| compound | space group | system | theory | remark | result | measured |
|---|---|---|---|---|---|---|
| Cs2TiTeO6 | Fm-3m | - | DFT (PBEsol) | - | bulk modulus 147 GPa | - |
| monoclinic SnGe₃SeTe₃ | Pm | biaxially strained by -1% in the (001) plane | rVV10 | without LO-TO splitting | highest zone-center phonon 192 cm-1 | - |
| trigonal Ba₅Nb₄O₁₅ | P-3m1 | - | r2SCAN meta-GGA | - | lattice constant a 5.811 Å; lattice constant c 11.82 Å; density 6.237 g/cm³; mean distance to the nearest neighbour 2.097 Å | a = 5.795, c = 11.788 Å (293 K, powder X-ray diffraction) |
| tetragonal Mg₂ZrPd | P4/mmm | - | DFT (PBEsol) | - | resistivity times mean free path, ρλ (along c) 12.41 10⁻¹⁶ Ω m² | - |
| tetragonal ordered In₀.₇₅Ga₀.₂₅As | P-4m2 | biaxially strained by +0.75% in the (110) plane | LC-ωPBE | - | calculated smallest direct gap 4.937 eV; energy relative to the unstrained cell 1.009 meV/atom; mean in-plane stress, positive in tension 0.837 GPa | unstrained In0.75Ga0.25As (alloy, F-43m): band gap = 0.57 eV (12 K, band-to-band photoluminescence peak) |
| L11 PtCu | R-3m | at 3 GPa | r2SCAN meta-GGA | - | density of states within about 0.2 eV of the Fermi level 0.387 states/eV per atom; mean Fermi velocity 8.059 10⁵ m/s | - |
| tetragonal Sc₆InN₇ | I4/mmm | - | PET-OMAD-S (machine-learned potential) | - | formation energy -1.76 eV/atom | - |
| Y₂C electride | - | - | HSE06 hybrid DFT | doubtful: it includes the strain energy of another functional's geometry | formation energy -0.42 eV/atom | - |
| Ba2TiTaO6 | Fm-3m | - | DFT-LDA | - | volume 12.8 Å³/atom | - |
| hexagonal Ti₄C₂SbAs | P-6m2 | - | LAK | - | calculated band gap 0.00 eV | - |
| Ag2MnGeS4 | I-4 | - | r2SCAN meta-GGA | - | magnetic moment 0.00 μB/atom | - |
| tetragonal BiCuSeO | P4/nmm | - | LDA+SOC | - | volume 16.5 Å³/atom | - |
| tetragonal Mg₂CdZnTe₄ | P-4m2 | biaxially strained by +3% in the (110) plane | N12-SX | - | calculated band gap 2.24 eV | - |
| NaRbS | P42/mmc | - | PBEsol+D3 | - | formation energy -1.16 eV/atom | - |
| CaGaAlSe2S2 | P21 | - | PET-OMat-S (machine-learned potential) | - | volume 25.1 Å³/atom | - |
| tetragonal Mg₃Hg₃S₄Se₂ | P4mm | - | PET-OMat-S (machine-learned potential) | - | shear modulus (Hill average) 28.09 GPa; Young's modulus (Hill average) 72.50 GPa; elastic constant C11 112.6 GPa; elastic constant C12 43.24 GPa; elastic constant C13 41.03 GPa; elastic constant C33 64.76 GPa | - |